{"compound": "Sb2SiS6", "space_group": "P-31c", "method": "r2SCAN+rVV10", "calculated band gap [eV]": 0.00}
{"compound": "hexagonal cadmium telluride", "space_group": "P6_3mc", "system": "(11-20) surface plane", "method": "DFT-r2SCAN", "surface energy [J/m²]": 0.23}
{"compound": "Li3CaCuTe3", "space_group": "R3m", "method": "a learned potential, harmonic, on a structure that the potential relaxed and DFT didn't", "lowest optical phonon at Γ (negative if imaginary) by a learned potential [cm⁻¹]": 42, "highest phonon at Γ without the LO shift by a learned potential [cm⁻¹]": 365, "lowest phonon among the waves that double the cell (negative if imaginary) by a learned potential [cm⁻¹]": 29, "most imaginary phonon (negative, or 0 if there is none) by a learned potential [cm⁻¹]": 0, "top of the phonon spectrum by a learned potential [cm⁻¹]": 369, "mean phonon frequency by a learned potential [cm⁻¹]": 180}
{"compound": "LaFe4Si2", "space_group": "I4/mmm", "method": "DFT-r2SCAN", "volume [Å³ per atom]": 14.6}
{"compound": "BaIn2BiSb", "space_group": "Pnma", "method": "G₀W₀@HSE06 with spin-orbit coupling", "inversion energy by G0W0 (negative if inverted) [eV]": 0.34, "margin of the class by G0W0 [eV]": 0.34, "lasting inversion energy by G0W0 [eV]": 0.34}
{"compound": "molybdenum mononitride", "space_group": "Pnma", "system": "no spin", "method": "DFT-r2SCAN", "volume [Å³ per atom]": 10.1, "measured": "MoN (P63mc): volume = 10.01 Å³/atom (diffraction)"}
{"compound": "Ca2ScAsS2", "space_group": "I4/mmm", "method": "r2SCAN+rVV10", "density [g/cm³]": 3.34, "energy above competing phases [meV/atom]": 17, "cohesive energy [eV/atom]": 5.15, "states at Fermi level [per eV per atom]": 0.04}
{"compound": "YFeRu", "space_group": "Imma", "system": "(103) surface", "method": "DFT-r2SCAN", "work function [eV]": 3.45}
{"compound": "Fe3O2F5", "space_group": "P2_1/c", "method": "r2SCAN+U", "calculated least direct gap [eV]": 2.85}
{"compound": "Zn4SnO5", "space_group": "Iba2", "method": "r2SCAN+rVV10", "calculated least direct gap [eV]": 1.43}
{"compound": "Fe4Rh", "space_group": "I4/m", "method": "DFT-r2SCAN", "shear modulus [GPa]": 77, "Young's modulus [GPa]": 204}
{"compound": "MoCoPt2", "space_group": "C2/m", "method": "DFT-r2SCAN", "density [g/cm³]": 16.06, "energy above competing phases [meV/atom]": 11, "cohesive energy [eV/atom]": 5.71, "states at Fermi level [per eV per atom]": 0.68}
{"compound": "NiSc2O4", "space_group": "P-1", "method": "r2SCAN+U", "density [g/cm³]": 4.57, "energy above competing phases [meV/atom]": 49}
{"compound": "Heusler Co2MnSb", "space_group": "Fm-3m", "system": "(110) surface plane", "method": "DFT-r2SCAN", "surface energy [J/m²]": 1.60}
{"compound": "Ag2Co(SO4)F3", "space_group": "P1", "method": "DFT-r2SCAN", "largest atomic moment [μB]": 2.94, "magnetisation [T]": 0.00, "lead of parallel spins over the best other order [meV per magnetic atom]": -13}
{"compound": "AgInS2", "space_group": "Pna21", "method": "DFT-HSE06", "net magnetic moment [μB per atom]": 0.00}